With MS-PBEl, we obtain for a sheet of Te2As2S in R-3m (3 layers) a mean electron effective mass of 0.08 electron masses.
With PBEsol, we obtain for the (311) facet of L12 Ir3Ti in Pm-3m (5.8 Å film) a theoretical band gap of 0.00 eV.
With MEAM (force field), we obtain for tetragonal Mg3Y2 in P4/mmm an elastic constant C44 of 29.96 GPa, a Poisson's ratio (Hill average) of 0.294, a longitudinal speed of sound in a polycrystal of 4.692 km/s, a transverse speed of sound in a polycrystal of 2.535 km/s and an elastic Debye temperature of 285.0 K.
Calculations on a neutral Hg self-interstitial in monoclinic HgMgTe6Zn4 in Cm (36-atom cell) with r2SCAN yield a largest shift of a host atom of 0.144 Å.
With PBEsol, we obtain for an ultrathin sheet of monoclinic NbSbSe4 in C2/m (1 layer) a theoretical band gap of 0.00 eV.
Calculations on the (11-20) facet of trigonal Al2C2Hf3Nb in P3m1 (4.8 Å film) with HISS (remark: doubtful: it includes the strain energy of another functional's geometry) yield a surface energy of 2.64 J/m².
Calculations on a substitutional Bi impurity at the Sn site in orthorhombic CdO3Sn in Pnma (1 in 8) with mBEEF (remark: doubtful: it includes the strain energy of another functional's geometry) yield a substitution energy of 2.97 eV.
With AM05, we obtain for a slab cut parallel to the (100) plane of Ca2Cu2Ga (about 8 Å thick, with Mg for the outermost Ca) a density of states within about 0.2 eV of the Fermi level of 0.502 states/eV per atom.
Calculations on the (110) facet of triclinic BCdLiO3 in P-1 (4.4 Å film) with HSE06 yield a theoretical smallest direct gap of 4.062 eV.
With PBEsol, we obtain for neutral Ag on the Al site in tetragonal Ag2AlGaSe4 in I-4 (32-atom cell) a theoretical widest gap near the Fermi level of 0.476 eV and a theoretical gap between filled and empty levels of 0.000 eV.
With HSE12, we obtain for the (111) facet of L12 Pt3Zr (6.9 Å film) a work function of 5.10 eV.
With r2SCAN, we obtain for monoclinic Ni3O8Zn2 in C2/m a lattice constant a of 9.685 Å, a lattice constant b of 5.591 Å, a lattice constant c of 4.812 Å and a β of the conventional cell of 103.8 °.
Calculations on a substitutional Ag impurity at the Zn site in cubic CaScZn4 in F-43m (1 in 16) with r2SCAN-L yield a density of states within about 0.4 eV of the Fermi level of 0.555 states/eV per atom.
Calculations on monoclinic Ba2GeO2Te2 in P2_1/m with PBEsol yield a bulk modulus of 39 GPa.
With MS0, we obtain for a neutral vacant Mg site in monoclinic CoF5Mg in C2/c (28-atom cell, from the pure elements) (remark: not the ground state; doubtful: it includes the strain energy of another functional's geometry) a formation energy of 11.32 eV.
Calculations on tetragonal HgMgSe4Zn2 in I-4 with PET-MAD-S 1.6+D3(BJ) (machine-learned potential) yield an elastic constant C44 of 30.52 GPa, a highest zone-centre vibration of the computed cell of 292.2 cm⁻¹, a Poisson's ratio (Hill average) of 0.329, a longitudinal speed of sound in a polycrystal of 3.865 km/s, a transverse speed of sound in a polycrystal of 1.953 km/s and an elastic Debye temperature of 223.6 K.
With HSE06, we obtain for tetragonal AsIn2Sb in I-42d a theoretical band gap of 0.28 eV. When InAs0.50Sb0.50 (alloy, zinc blende, F-43m) is measured, the band gap is 0.11 eV (film, 5 K, magneto-infrared transmission).
With HSE06, we obtain for the (11-20) facet of trigonal Ag2CaS2 in P-3m1 (6.2 Å film) an ionization potential of 5.31 eV.
With MACE-MPA-0 (machine-learned potential), we obtain for BaO6Br2 in C2/c a formation energy of -0.94 eV per atom. Experiment gives BaO6Br2 (C2/c) a formation enthalpy of -752.7 kJ/mol, or -0.8668 eV/atom (compiled standard thermochemical table).
Calculations on the (010) facet of orthorhombic Mo2TaW in Imm2 (6.7 Å film) with r2SCAN+SOC yield a work function of 4.76 eV.
Calculations on Ge substituting for C (site 1 of 6) in TiMoSiC3 in P3m1 (1 in 18) with r2SCAN+rVV10+SOC yield a density of states within about 0.4 eV of the Fermi level of 0.231 states/eV per atom.
With LDA, we obtain for tetragonal Al10CoCuW4 in P4/mmm (remark: doubtful: it includes the strain energy of another functional's geometry) a formation energy of -0.12 eV per atom.
Calculations on a neutral vacant In site in rhombohedral Al3InP3Sb in R3m (32-atom cell) with MS1 (remark: doubtful: the moment doesn't fit the electron count, so bands are partly filled on this k-mesh) yield a net spin moment of the cell of 1.214 μB and a largest spin moment on one atom of 0.314 μB.
Calculations on PdNi2Si3 in P4mm with HSEsol yield a density of states within about 0.4 eV of the Fermi level of 0.231 states/eV per atom.